formula  space group  case  functional  remark  calculated bandgap energy [eV]  measured
Ge₂SiC  P-6m2  at p = 4 GPa  PBE0  -  0.00  -
antifluorite K₂Se  -  ε_biax = +1.5% in the (001) plane  HSE06@PBE  -  2.96  -
Ga₅Al₂P₂As₅  R3m  -  DFT (r2SCAN)  -  1.09  -
NaBr  Fm-3m  at the lattice parameters of AgBr  hybrid DFT (HSE06)  -  5.54  unstrained NaBr (Fm-3m): band gap = 7.1 eV
AlN  Fm-3m  -1% biaxial strain in the (001) plane  GW (G₀W₀@LDA)  -  5.82  unstrained AlN (wurtzite, P63mc): band gap = 6.02 eV (298 K)
wurtzite CdSe  P63mc  +0.5% uniaxial strain along [0001]  HSE06@PBE  -  1.29  unstrained CdSe (hexagonal, P63mc): band gap = 1.7 eV
B2 NiAl  Pm-3m  at p = 10 GPa  DFT (LDA)  -  0.00  NiAl (CsCl structure, Pm-3m) at ambient pressure: band gap = 0 eV (metallic, no gap)
ScSbSeTe₂  -  free-standing 2D crystal, isotropic in-plane strain of -2.4%  hybrid DFT (HSE06)  -  1.42  -
K₂MnS₂  Ibam  at the lattice parameters of Rb₂MnS₂  DFT-PBE  -  1.13  -
Zr₃SiO₈  R-3m  -  DFT (LDA)  -  2.66  -
Al2S3  R-3c  +3% biaxial strain in the (0001) plane  DFT-PBE  -  2.36  unstrained Al2S3 (α, P61): band gap = 4.1 eV (300 K)
BaTiO3  Pm-3m  on the lattice of PbTiO3  GW (G₀W₀@PBE)  -  3.23  unstrained BaTiO3 (Pm-3m): band gap = 3.41 eV (thermal gap from high-temperature equilibrium conductivity (above 600 C), conductivity minimum vs PO2)
Ga₃AlO₆  Cm  uniaxial [010] strain of +2%, laterally clamped  DFT (LDA)  -  2.47  Al0.5Ga1.5O3 (alloy, monoclinic beta, C2/m): band gap = 5.15 eV (film, XPS energy loss onset)
In₂PN  P-4m2  -  r2SCAN0+D4  -  0.00  -
VAl₂  I4/mmm  -  DFT-PBEsol  not the ground state  0.00  -
LaBiAl2O6  I-42m  at 1.5 GPa  DFT-PBEsol  -  2.35  -